Calculated properties

VSSe (P-6m2), no spin by LDA → DOS near EF (about ±0.2 eV) 1.017 states/eV per atom
body-centered cubic nickel by GGA-PBE → DOS near EF (about ±0.2 eV) 1.639 states/eV per atom, mean magnitude of the group velocity on the Fermi surface 2.689 10⁵ m/s, spin polarization P close to the Fermi level -65.69 %, largest local spin magnetic moment μ_spin 0.548 μB [observed: Ni (Fm-3m): ordered moment 0.62 μB (for Ni, neutron scattering)]